Calculated properties

Task: estimate the DFT-r2SCAN result for Ti3Pd5 [P4/mmm, no. 123].
Answer: bulk modulus B 177 GPa

Task: estimate the DFT-r2SCAN result for ThPb3 [Pm-3m, no. 221].
Answer: volume per atom 29.3 A^3/atom
Experimentally, it has a volume of 28.61 Å³/atom (diffraction).

Task: estimate the DFT-HSE06 result for Zn3Al2S6 [R3, no. 146].
Answer: magnetic moment per atom 0.00 μB/atom

Q: What does DFT-r2SCAN give for the (0001) face of Hf4C3 [R-3m, no. 166] (remark: on (0001), next to Hf)?
A: The ΔE‡_diss(H2O*, r²SCAN) is 0.17 eV, the H2O dissociated-state energy with the fragments next to each other (r2SCAN meta-GGA) is -4.66 eV and the transition-state energy E_TS for dissociative adsorption of H2O (r²SCAN) is -0.665 eV.

Task: estimate the r²SCAN+rVV10 result for Ca2LaIr [Cmcm].
Answer: enthalpy of formation -0.40 eV atom⁻¹

Task: estimate the DFT-HSE06 result for Li2Mg3Cl8 [C2/m, no. 12].
Answer: calculated electronic band gap 6.93 eV

Task: estimate the r²SCAN+U result for gamma-CoV2O6 [P-1, no. 2] (remark: the magnetic order is undecided).
Answer: max. atomic moment 2.58 Bohr magnetons, magnetic polarization J 0.35 T and energy of the lowest non-ferromagnetic order relative to the ferromagnetic state 0.0 meV per magnetic atom
Measurements on it find a saturation moment per atom of 0.3556 μB (single crystal, in a saturating field, magnetisation). Measurements on CoV2O6 (C2/m) find an ordered moment of 4.77 μB (for Co, including a large orbital part, at 4 K, by neutron diffraction, on a powder).

Q: What does DFT-r2SCAN give for VNi4Pt4 [I4/mmm]?
A: The bulk modulus B is 242 GPa.